Computed values

AlSb by PBEsol => volume per atom 29.1 Å³ per atom [measured: volume = 28.86 Å³/atom (diffraction)]
ZrHfPb$_2$O$_6$ [P4/mmm] by PBE (remark: doubtful: it includes the strain energy of another functional's geometry) => formation energy per atom -2.43 eV per atom
Ba$_2$PCl [R$\bar{3}$m], +4.5% uniaxial strain along [1-100], other dimensions held by PBEsol => computed minimum direct energy gap 0.950 eV
Au [C2/m] by PBEsol => average DOS within approximately ±0.2 eV of the Fermi level 0.290 states/eV per atom, mean carrier speed at the Fermi energy 12.57 10⁵ m/s
h-BN [P6$_3$/mmc], -1.5% biaxial strain in the (0001) plane by HSE06@PBE => computed E$_g$ 4.95 eV [measured: unstrained BN (hexagonal, P63/mmc): band gap = 6.4 eV (approximate)]
HfO2 [Pca21] by PBEsol => computed minimum direct energy gap 4.697 eV [measured: HfO2 (monoclinic, P21/c): smallest direct gap = 5.61 eV (powder, 300 K, diffuse reflectance)]
Cu$_4$PtPdCo$_2$ [P4mm] by WC => magnetic moment 0.50 Bohr magnetons per atom
GaSbS$_3$, two-dimensional structure by PBEsol (remark: doubtful) => electron affinity χ 4.54 eV